Simulation summary

| formula | space group | system | method | remark | result | experiment |
|---|---|---|---|---|---|---|
| Gd$_5$Y$_3$O$_{12}$ | I2$_1$2$_1$2$_1$ | - | HSE06 | - | κ-weighted median phonon MFP (HSE06, BTE, 300 K) 131.4 nm; Γ$_{4ph}$/Γ$_{total}$ of heat-carrying modes (300 K, BTE, HSE06) 2.0 % | - |
| ThGe2 | Cmmm | - | r²SCAN | - | volume per atom 24 Å³/atom | - |
| Pm$_3$CO$_2$ | C2/c | - | r²SCAN | - | Drude plasma frequency calculated with r2SCAN 4.44 eV; line resistivity at 8 nm linewidth and 300 K (square cross-section, r2SCAN) 46.6 μΩ-cm; phonon contribution to the resistivity at 77 K (Ziman formula, r2SCAN meta-GGA) 2.00 μΩ-cm; Drude relaxation time at room temperature (r2SCAN) 10.9 fs; temperature coefficient of resistivity (TCR) due to electron-phonon scattering at room temperature, calculated with r2SCAN 0.429 % per K; resistivity anisotropy ρ$_{max}$/ρ$_{min}$ (r2SCAN) 1.12 | - |
| CuInSeS | I2$_1$2$_1$2$_1$ | - | Boltzmann equation in r2SCAN+rVV10 | - | fractional contribution of intermode tunnelling to κ$_{ph}$ at room temperature from the phonon Boltzmann equation in r2SCAN 1.55 %; ratio of maximum to minimum directional lattice thermal conductivity at room temperature from the Boltzmann transport equation with the r2SCAN functional 1.09; minimum principal component of κ$_{ph}$(300 K) from the BTE at the r²SCAN level 6.46 W/(m·K); mean relative phonon linewidth at room temperature (dispersion-corrected r2SCAN) 2.9 %; directionally averaged lattice thermal conductivity κ$_L$ at room temperature from the r2SCAN phonon BTE 6.78 W/(m·K) | - |
| Sc$_2$FeSi$_2$ | C2/m | - | r²SCAN | - | bulk modulus 110 GPa | - |
| BiGeTe3 | P-31m | - | AMSET without the carriers' screening of phonons (r2SCAN's bands fitted to HSE06's, with spin-orbit coupling) | - | electron mobility at 600 K (AMSET) 248 cm²/(V s); AMSET power factor at 600 K and optimal electron doping 4.7 μW/(cm K²); Seebeck coefficient calculated with AMSET at 600 K and an electron concentration of 10¹⁹ cm⁻³ -132 uV/K; zT_max (n-type, 600 K, assumed κ$_{lat}$) 0.20; second-best-axis μ$_n$ at 600 K computed with AMSET 336 cm²/(V s); 1/τ$_{POP}$ (electrons, pure crystal, 600 K) 56.8 per ps | - |
| Cu$_2$HgIn$_2$S$_5$ | Cm | - | HSE06 | - | calculated lowest direct bandgap 0.80 eV; calculated E$_g$ (with SOC) 0.79 eV; ρ 5.32 g/cm³; decomposition energy (negative if stable) 10 meV/atom | - |
| K$_2$Mg$_2$Be$_3$F$_{12}$ | P2$_1$3 | - | DD-RSH-CAM | - | calculated energy gap 14.5 eV | - |
| SrAg$_3$F$_6$ | Cmmm | - | r²SCAN | - | calculated energy gap 0.4 eV | - |
| Mn$_4$Al$_{11}$ (02-1) surface | P-1 | - | r²SCAN | - | work function φ 4.2 eV | - |
| Sr3MgSi8 | R32 | (13-41) surface | r²SCAN | - | E$_{surf}$ 0.8 J/m² | - |
| Ti2WIn | Fm-3m | - | r²SCAN | - | bulk modulus 159 GPa | - |
| CuAl$_5$Se$_8$ | F-43m | - | r²SCAN | - | magnetization M 0.0 Bohr magnetons per atom | - |
| Sr$_4$TeSe$_3$ | R3m | - | DD-r2SCANH with spin-orbit coupling | - | DD-r²SCANH direct–fundamental gap difference E$_g$,dir − E$_g$ 0.00 eV | - |
| BaErCd4 | P6/mmm | - | r²SCAN | - | ΔE$_f$ -0.4 eV per atom | - |
| GaAl$_3$N$_4$ | Pm | - | HSE06 | - | calculated energy gap 5.0 eV | GaAl3N4 (alloy, P63mc): band gap = 5.2 eV (film, doped, 295 K, photoluminescence) |
| Ti$_2$InC | P6$_3$/mmc | - | r²SCAN | - | ΔE$_f$ -0.8 eV per atom | - |
| Al2GeTe | I-42d | - | HSEsol | - | volume per atom 26 Å³/atom | - |
| InSbO4 | P21/c | no spin | r²SCAN | - | volume per atom 12 Å³/atom | - |
| BaNdGaO$_4$ | I4mm | - | G0W0@r2SCAN | 4f levels left out | calculated smallest vertical QP gap minus fundamental QP gap (G₀W₀ without e–h interaction) 0.22 eV | - |
| Cd3BeS4 | I-42m | - | G0W0@r2SCAN (with r2SCAN's spin-orbit coupling added) | - | calculated G0W0+SOC direct band gap 3.03 eV; calculated E$_g$,dir − E$_g$ (G0W0+SOC) 0.00 eV | - |
| Ce$_2$In$_3$Ge$_3$ | P1 | - | r²SCAN | - | ΔE$_f$ -0.4 eV per atom | - |
| BaLu$_2$O$_4$ | Pnma | - | PBE0 | - | static ε$_r$ 17 | - |
| Zr$_3$W$_3$N | Fd-3m | - | r²SCAN | - | bulk modulus 204 GPa | - |